When CrMoN2 (P-3m1, no. 164) ((10-10) in-plane biaxial strain of -1%) is calculated with SevenNet-l3i5 (machine-learned potential), the strain energy E_s is 3.056 meV/atom and the mean in-plane stress (negative in compression) is -5.134 GPa.
We ran PET-OMat-S (machine-learned potential) on ScAlAs2 (P3m1, no. 156) and found that its elastic stiffness constant C44 is 6.51 GPa, its ν_H is 0.396, its isotropic aggregate V_P is 4.606 km s⁻¹, its transverse acoustic velocity v_T in polycrystalline form is 1.912 km s⁻¹ and its elastic Debye temperature θ_D is 216.9 K.
We ran MACE-MPA-0+D3(BJ) (machine-learned potential) on tin(IV) oxide (SnO2) (P6_422, no. 181) and found that its volume per atom is 22.5 A^3/atom. When SnO2 (P42/mnm) is measured, the volume is 11.91 Å³/atom (diffraction).
We ran optB88-vdW on ordered Ta0.5Nb0.5Ru (P4/mmm, no. 123) ((001) in-plane biaxial strain of +0.8%) (remark: doubtful) and found that its strain energy E_s is 1.994 meV/atom.
When SrSn2As2 (R-3m) is calculated with revPBE+D3(BJ), the lowest zone-center optical phonon frequency (negative if imaginary) is 70.83 cm⁻¹.
We ran DFT (PBEsol) on In4Te2SeS (I-4m2, no. 119) ((001) in-plane biaxial strain of +4.5%) and found that its (001) out-of-plane strain is -2.817 %.
We ran r2SCAN meta-GGA on TaSi3C2Ge2 (Pm) (remark: doubtful: it includes the strain energy of another functional's geometry) and found that its enthalpy of formation is 0.11 eV atom⁻¹.
We ran vdW-DF-C09 on Nowotny–Juza lithium zinc phosphide (same cell size and shape as LiZnAs) and found that its ν_H is 0.138, its isotropic aggregate V_P is 5.539 km s⁻¹, its transverse acoustic velocity v_T in polycrystalline form is 3.590 km s⁻¹ and its elastic Debye temperature θ_D is 452.2 K.
When tantalum monoarsenide (TaAs) (I4_1md, no. 109) is calculated with MACE-MPA-0 (machine-learned potential), the modulus of rigidity (Hill average) is 130.3 GPa, the E_VRH is 321.1 GPa, the elastic stiffness constant C11 is 377.7 GPa, the elastic stiffness constant C12 is 153.7 GPa, the elastic stiffness constant C13 is 121.7 GPa and the elastic stiffness constant C33 is 276.5 GPa.
When a 2D sheet of ordered Sn0.5Ge0.5Se (both in-plane lattice constants changed by +4%) is calculated with PET-OMAD-S (machine-learned potential), the lowest zone-center optical phonon frequency (negative if imaginary) is 59.87 cm⁻¹.
We ran rSCAN on layered hexagonal AlN (P63/mmc) and found that its volume per atom is 9.7 A^3/atom. In the lab, AlN (P63mc) shows a volume of 10.43 Å³/atom (diffraction).
We ran DFT (PBEsol) on Au4CuAl5 (P-6m2) and found that its average DOS within approximately ±0.2 eV of the Fermi level is 0.397 states/eV per atom.